DFT results

Formula & Space group & System & Functional & Calculated band-gap energy [eV] & experiment \\
\hline
Ba2SF2 & P-3m1 & - & hybrid DFT (HSE06) & 4.47 & - \\
Tl$_2$MnSnTe$_4$ & I$\bar{4}$2m & - & hybrid DFT (HSE06) & 0.91 & - \\
RbNaCdSe$_2$ & Pnma & - & hybrid DFT (HSE06) & 2.26 & - \\
Rb2PoI6 & I4/m & - & DD-RSH-CAM with spin-orbit coupling & 2.17 & - \\
TlSn2Cl5 & I4/mcm & - & hybrid DFT (HSE06) & 3.75 & - \\
NaLaBe$_4$N$_4$ & I4/mcm & - & hybrid DFT (HSE06) & 2.94 & - \\
Li$_3$Ir & Fm$\bar{3}$m & - & hybrid DFT (HSE06) & 0.00 & - \\
CaCdP8 & P1 & - & hybrid DFT (HSE06) & 1.07 & - \\
TlSiTe2 & Pbam & - & hybrid DFT (HSE06) & 0.89 & - \\
CaAlZrF9 & P1 & - & hybrid DFT (HSE06) & 8.51 & - \\
Cu$_2$Co$_7$O$_9$ & C2/m & - & r²SCAN+U & 1.08 & - \\
RbTaS₃ & Pnma & - & hybrid DFT (HSE06) & 1.86 & - \\
TlLa$_5$Se$_8$ & I$\bar{4}$ & - & hybrid DFT (HSE06) & 1.88 & - \\
Li$_3$VO$_4$ & I$\bar{4}$2m & - & DFT (PBE) & 3.97 & Li3VO4 (Pmn21): optical gap = 3.87 eV (single crystal, UV-visible transmission edge) \\
Ta$_3$WSiTe$_4$ & C2/m & - & r²SCAN+rVV10 & 0.00 & - \\
RbClF$_4$ & I4/mcm & - & r²SCAN+rVV10 & 4.02 & - \\
Hg$_3$AsS$_4$Cl & P6$_3$mc & - & hybrid DFT (HSE06) & 2.26 & optical gap = 2.41 eV (taken as an indirect gap, at room temperature, from a Tauc plot of absorption, on a single crystal) \\
Rb2HgF4 & P4/mmm & - & hybrid DFT (HSE06) & 3.91 & - \\
BaThS$_6$ & Pm$\bar{3}$ & - & hybrid DFT (HSE06) & 1.69 & - \\
Mg$_2$P$_2$O$_7$·2H$_2$O & Imm2 & - & hybrid DFT (HSE06) & 7.40 & - \\
CsAuO$_2$ & Cmcm & - & hybrid DFT (HSE06) & 3.31 & - \\
NaLi$_2$BeAlS$_4$ & Cc & - & r²SCANh & 5.01 & - \\
B2 CsCl & - & - & DD-RSH-CAM with spin-orbit coupling & 8.56 & band gap = 8.3 eV (CsCl type, mostly low-temperature values) \\
1T-TiTe2 & P-3m1 & - & r²SCAN+rVV10 & 0.00 & band gap = 0 eV (metallic, no gap) \\
AlO(OH) & Cm & - & PBE0 & 8.59 & - \\
YU4N5 & P4/nmm & no spin & DFT (r2SCAN) & 0.00 & - \\
K2Ag(CN)2 & I4/mmm & - & hybrid DFT (HSE06) & 0.00 & - \\
SbPO$_2$F$_4$ & C2 & - & r²SCAN+D4 & 5.36 & - \\
MgZnPo$_2$ & I$\bar{4}$2d & - & hybrid DFT (HSE06) & 1.14 & - \\
Li2S2 & I4/mcm & - & hybrid DFT (HSE06) & 2.63 & - \\
zavaritskite (BiOF) & P4/nmm & - & an optimally tuned hybrid with spin-orbit coupling & 4.41 & band gap = 3.64 eV \\
CsMgPtF$_5$ & Imma & - & hybrid DFT (HSE06) & 3.07 & - \\